Mn4Si [Cmcm]
functional: r2SCAN meta-GGA
ρ: 6.74 g/cm^3
atomisation energy per atom: 3.71 eV/atom
electronic DOS g(EF): 0.57 per eV per atom

AgBa2O2Cl [R-3m]
functional: GGA-PBE
mean atomic volume: 27 Å³ per atom

Sr2RhH5 [I4mm]
functional: QSGW
calculated band gap: 2.1 eV

tetragonal LiYO2
functional: GGA-PBE
formation energy per atom: -2.9 eV/atom

CsRbTa2O6 [C2/m]
functional: r2SCAN meta-GGA
shear modulus of elasticity: 27 GPa
Young's modulus of elasticity: 71 GPa

TlCl [Fm-3m]
functional: GGA-PBE
mean atomic volume: 35 Å³ per atom
lab value: TlCl (Pm-3m): volume 29.68 Å³/atom (diffraction)

layered LiFeO2
functional: r2SCAN+U
shear modulus of elasticity: 79.2 GPa
Young's modulus of elasticity: 198 GPa

rock salt HgS
functional: GGA-PBE
ρ: 8.96 g/cm^3
E_compound − E_competing phases: 186 meV/atom
atomisation energy per atom: 1.59 eV/atom
electronic DOS g(EF): 0.58 per eV per atom
lab value: HgS (F-43m): cohesive energy 95 kcal/mol (four-coordinate structure); HgS (red, hexagonal, P3121): density 8.17 g/cm³ (298 K)

TlBiSeBr2 [P21/m]
functional: rev-vdW-DF2
calculated electronic band gap of an unsupported layer: 1.53 eV

Li2Si2O5 [C2221]
functional: r2SCAN, static, by perturbation theory
static powder SHG coefficient: 0.03 pm/V
max. static d_eff (all polarizations parallel): 0.04 pm/V

CdMn2S4 [I41/amd]
functional: r2SCAN+rVV10
ρ: 4.18 g/cm^3
atomisation energy per atom: 3.80 eV/atom

T′-type La3Ni2O6
functional: r2SCAN+U
formation energy per atom: -2.8 eV/atom

NaLiWO4 [R-3]
functional: HSE06 hybrid DFT
net spin moment: 0.0 μB/atom

Rb3TaS4 [I-43m]
functional: HSEsol
net spin moment: 0.0 μB/atom

KLuO2 [P63/mmc]
functional: r2SCAN meta-GGA
formation energy per atom: -3.0 eV/atom

K3TlO3 [P21/c]
functional: r2SCAN meta-GGA
formation energy per atom: -1.2 eV/atom

LiCa2P [P63/mmc]
functional: GGA-PBE
formation energy per atom: -0.7 eV/atom

Li2CdGeO4 [I-42m]
functional: r2SCANh
calculated direct band gap: 3.93 eV
ρ: 4.83 g/cm^3
E_compound − E_competing phases: 12 meV/atom

PbSnO3 [R3c]
functional: HSE06 hybrid DFT
calculated direct band gap: 3.60 eV
lab value: PbSnO3 (Fd-3m): band gap 2.8 eV (powder, UV-vis diffuse reflectance)

Fe7Pt [Im-3m]
functional: GGA-PBE
mean atomic volume: 12 Å³ per atom

La2Al3I12Br3 [R-3c]
functional: HSE06 hybrid DFT
calculated direct band gap: 3.93 eV

monoclinic wolframite-type CuWO4
functional: r2SCAN meta-GGA
calculated band gap: 0.8 eV
lab value: CuWO4 (phase not stated): band gap 2.3 eV (approximate, n-type)

CsCl-type ScMg
functional: GGA-PBE
formation energy per atom: 0.0 eV/atom

K2Cu3CoS4 [C222]
functional: r2SCAN meta-GGA
net spin moment: 0.0 μB/atom

NaRuO3 [Pnna]
functional: r2SCAN meta-GGA
formation energy per atom: -1.4 eV/atom

BaSrWO5 [P21/m]
functional: r2SCAN meta-GGA
formation energy per atom: -2.9 eV/atom

CaPb2IrO6 [P21/c]
functional: r2SCAN meta-GGA
net spin moment: 0.0 μB/atom

spinel LiMn2O4
functional: GGA-PBE
mean atomic volume: 10 Å³ per atom
lab value: volume 10.01 Å³/atom (diffraction)

La3Re2N7 [Cmmm]
functional: r2SCAN meta-GGA
ρ: 8.76 g/cm^3
E_compound − E_competing phases: 201 meV/atom
atomisation energy per atom: 5.92 eV/atom
electronic DOS g(EF): 0.18 per eV per atom

Y2Zr3Si4 [P21/c]
functional: r2SCAN meta-GGA
mean atomic volume: 20 Å³ per atom

Li3Bi-type Na3N
functional: HSE06 hybrid DFT
calculated direct band gap: 0.69 eV

TiMn6Ge6 [P6/mmm], double counting: fixed, kelvin: 600
functional: PBEsol+DMFT at 600 K with a fixed double counting
smaller of the magnetic-ion shares of the valence and conduction band edge states in DMFT, taken as 0 when no gap exists or a wide band sets it: 0.0 %